DFT results

r2SCAN+SOC run on CdZn2Ga [P4/mmm, #123] finished: atomic volume = 18 A^3/atom
r2SCAN run on Nb7Au [P4/mmm] finished: atomic volume = 18 A^3/atom
r2SCAN+D3(BJ)-ATM run on CaMgZn2Al [I-4m2, #119], +0.75% biaxial strain in the (001) plane finished: atomic volume = 20 A^3/atom
PBEsol run on Nb2Pt [P4/nmm, #129] finished: atomic volume = 17 A^3/atom
PBEsol run on NaLi3Te2 [P-4m2, #115] finished: atomic volume = 25 A^3/atom
PBEsol run on LaAg2Si2 [I4/mmm, #139] finished: atomic volume = 19 A^3/atom [measured: volume 19.63 Å³/atom (diffraction)]
PBEsol run on Ta3VRh4 [I4/mmm, #139] finished: atomic volume = 15 A^3/atom
HSE06 run on Cu2AgZn [P4/mmm, #123] (remark: doubtful: it relaxed to a cell whose proportions differ from the given one's by over 8%) finished: atomic volume = 14 A^3/atom
PBEsol run on Ag3AlB8 [P6/mmm, #191] finished: atomic volume = 10 A^3/atom
PBEsol run on AgCuNi2O4 [P-6m2] finished: atomic volume = 11 A^3/atom
r2SCAN+D3(BJ) run on Ca3MgO [Pm-3m, #221] finished: atomic volume = 24 A^3/atom
r2SCAN run on SnGe2SiTe8 [P-4, #81] (remark: doubtful: it relaxed to a cell whose proportions differ from the given one's by over 8%) finished: atomic volume = 37 A^3/atom